Computed values

r2SCAN meta-GGA run on monoclinic TlVAsO6 [No. 5] finished: theoretical electronic band gap E_g with SOC included = 0.06 eV
r2SCAN meta-GGA run on cubic magnesium platinum arsenide MgPtAs [No. 216] finished: theoretical electronic band gap E_g with SOC included = 0.00 eV
r2SCAN meta-GGA run on hexagonal intermetallic Hf6CoZn2 [No. 189] finished: theoretical electronic band gap E_g with SOC included = 0.00 eV
r2SCAN meta-GGA run on rhombohedral palladium gold sulfide PdAuS2 [No. 166] finished: theoretical electronic band gap E_g with SOC included = 0.00 eV
r2SCAN+rVV10 run on monoclinic barium platinum phosphide BaPtP [No. 14] finished: theoretical electronic band gap E_g with SOC included = 0.00 eV; vs experimental value: BaPtP (P213): band gap 0 eV (a metal, no gap)
HSE06 hybrid DFT run on cubic palladium bismuth antimonide PdBiSb [No. 216] finished: theoretical electronic band gap E_g with SOC included = 0.00 eV
r2SCAN meta-GGA run on monoclinic intermetallic Sr5Pt2 [No. 15] finished: theoretical electronic band gap E_g with SOC included = 0.00 eV
HSE06 hybrid DFT run on MnP-type RhSb finished: theoretical electronic band gap E_g with SOC included = 0.00 eV